Computed values

r²SCAN+rVV10 predicts that Ca4SiBr4 (C2/m) has a volume per atom of 30.1 Å³/atom. DFT (r2SCAN) gives NiCuAl2 (P4/mmm) a volume per atom of 12.3 Å³/atom. DFT (r2SCAN) gives Hf3Zr3NiBi2 (P-62m) a volume per atom of 21.7 Å³/atom. r²SCAN+rVV10 predicts that C30H40CoN6 (P-1) has a volume per atom of 8.8 Å³/atom. DFT (r2SCAN) predicts that Hf5Ni2Pt (Ibam) has a volume per atom of 18.2 Å³/atom. DFT (r2SCAN) gives Ca4Pd2Au5 (P2/m) a volume per atom of 22.1 Å³/atom. DFT (r2SCAN) gives Ir2NbGa (P4/mmm) a volume per atom of 14.8 Å³/atom. DFT (r2SCAN) predicts that CaZn10Al2 (Fmmm) has a volume per atom of 15.7 Å³/atom. DFT (r2SCAN) predicts that Y4CuAl12 (Im-3m) has a volume per atom of 18.7 Å³/atom. DFT (r2SCAN) gives Ca8Rh2Ir (Cm) a volume per atom of 29.0 Å³/atom. DFT (r2SCAN) gives Ca2TiPd3Sb4 (P-4m2) a volume per atom of 22.9 Å³/atom. r²SCAN+rVV10 gives Ba2GeTeSe5 (Cmc21) a volume per atom of 30.0 Å³/atom. DFT (r2SCAN) gives Pd6Ag2P (Fm-3m) a volume per atom of 16.0 Å³/atom. DFT (r2SCAN) gives SrCuScSe3 (Cmcm) a volume per atom of 22.7 Å³/atom. DFT (r2SCAN) gives Sc3Pd2Zn7 (R-3m) a volume per atom of 16.3 Å³/atom. r²SCAN+rVV10 gives La3IrSb (Pnma) a volume per atom of 30.4 Å³/atom. DFT (r2SCAN) predicts that YGaGe2 (P4/mmm) has a volume per atom of 19.6 Å³/atom. r²SCAN+rVV10 gives La3BSe6 (Cmc21) a volume per atom of 27.7 Å³/atom. DFT (r2SCAN) gives RbMgAlS3 (Cmcm) a volume per atom of 24.3 Å³/atom. r²SCAN+rVV10 gives Cs2MgI3Br (Immm) a volume per atom of 42.0 Å³/atom. r²SCAN+rVV10 gives La4CoTe2 (I4/mmm) a volume per atom of 30.3 Å³/atom. DFT (r2SCAN) gives Ca2TaPt3Ge4 (P-4m2) a volume per atom of 19.1 Å³/atom. r²SCAN+rVV10 gives LiBaScTe3 (Cmcm) a volume per atom of 29.9 Å³/atom. DFT (r2SCAN) predicts that Nd3NiGaSe7 (P63) has a volume per atom of 24.8 Å³/atom. DFT (r2SCAN) gives Sc6NiCu (I4/mmm) a volume per atom of 20.8 Å³/atom. r²SCAN+rVV10 predicts that NaInBr4 (P212121) has a volume per atom of 31.3 Å³/atom. Experiment gives NaInBr4 (P212121) a volume of 32.80 Å³/atom (diffraction). DFT (r2SCAN) predicts that HfTaC (Pnma) has a volume per atom of 14.9 Å³/atom. DFT (r2SCAN) gives CaMg4Ag5 (P4/mmm) a volume per atom of 19.4 Å³/atom. DFT (r2SCAN) gives CaRh2Zn9 (I41/amd) a volume per atom of 15.6 Å³/atom. DFT (r2SCAN) gives ThSnS (P4/nmm) a volume per atom of 24.9 Å³/atom. DFT (r2SCAN) predicts that MoGe (P213) has a volume per atom of 15.3 Å³/atom. DFT (r2SCAN) gives FrLuO2 (P63/mmc) a volume per atom of 18.4 Å³/atom.